First-principles data

| formula | symmetry | case | lab value | method | theoretical min. direct gap [eV] |
|---|---|---|---|---|---|
| orthorhombic Hf2SnGeO8 | #35 | - | - | HSE | 4.333 |
| rhombohedral CsIF6 | #148 | - | - | HSE | 5.308 |
| monoclinic AlNbO4 | #13 | - | - | B3PW91 | 5.185 |
| ilmenite-type MgGeO3 | R-3 | +1% uniaxial strain along [0001], other dimensions held | unstrained MgGeO3 (Pbca): optical gap = 5.68 eV (polycrystal, 295 K, diffuse reflectance) | mBJ | 6.089 |